DFT results

optB88-vdW gives BaHBrCl (space group Pm) an atomic volume of 27.6 A^3/atom.
r²SCAN gives Ag2InGaO4 (space group P-3m1) an atomic volume of 13.3 A^3/atom.
BEEF-vdW predicts that VZr2Se6 (space group P-31m) has an atomic volume of 25.9 A^3/atom.
SevenNet-0 (machine-learned potential) predicts that Rb5TlC2O6F2 (space group Pm) has an atomic volume of 20.1 A^3/atom.
PET-MAD-S 1.6 (machine-learned potential) gives RbCdF2Cl (space group P4mm) an atomic volume of 22.4 A^3/atom.
HSE predicts that Zr4Zn3AgIn4 (space group Imm2) has an atomic volume of 19.9 A^3/atom.
WC gives LaPt3Zn2 (space group P6/mmm) an atomic volume of 17.7 A^3/atom.
BEEF-vdW gives Cd4BeSe2Te3 (space group Imm2) an atomic volume of 31.5 A^3/atom.
r²SCAN predicts that GaAlS3 (space group Cc) has an atomic volume of 21.9 A^3/atom.
SevenNet-l3i5 (machine-learned potential) predicts that Zr2As (space group I4/mmm) has an atomic volume of 19.9 A^3/atom.
GGA-PBEsol gives Ga3AlP2Sb2 (space group P3m1) an atomic volume of 24.2 A^3/atom.
r2SCAN+SOC predicts that Pd2AgGa (space group P4/mmm) has an atomic volume of 15.2 A^3/atom.
LDA gives Au2BrI (space group P-421m) (P = 0.5 GPa) an atomic volume of 26.9 A^3/atom.
HSE predicts that InGa3As2N2 (space group Pm) has an atomic volume of 17.5 A^3/atom.
SevenNet-l3i5 (machine-learned potential) predicts that Ca4SeTe3 (space group Cmmm) has an atomic volume of 31.1 A^3/atom.
GGA-PBEsol predicts that MgSc2O4 (space group Fd-3m) has an atomic volume of 11.8 A^3/atom.
GFN1-xTB (tight binding) predicts that In4P3Sb (space group I-42m) has an atomic volume of 28.1 A^3/atom.
r²SCAN predicts that Ta6Zn2GaAl3 (space group C2) has an atomic volume of 16.2 A^3/atom.
r²SCAN predicts that ZrTi3N4O2 (space group Cm) has an atomic volume of 11.6 A^3/atom.
HSE predicts that Ba2LaRuO6 (space group P-1) (P = 8 GPa) (remark: not the ground state) has an atomic volume of 14.7 A^3/atom. Experimentally, Ba2LaRuO6 (P-1) at ambient pressure has a volume of 15.59 Å³/atom (diffraction).
MACE-MPA-0 (machine-learned potential) predicts that Si5C3 (space group Amm2) (at 8 GPa) has an atomic volume of 11.7 A^3/atom.
HSE predicts that PdF3 (space group R-3c) (remark: doubtful: it relaxed to a cell whose proportions differ from the given one's by over 8%) has an atomic volume of 14.7 A^3/atom. Experimentally, it has a volume of 12.78 Å³/atom (diffraction).
optPBE-vdW predicts that V5Fe (space group Cmmm) has an atomic volume of 12.8 A^3/atom.
r2SCAN+D3(BJ)-ATM predicts that Cu2In (space group Cmcm) ((001)-plane biaxial strain: +1.5%) has an atomic volume of 15.0 A^3/atom.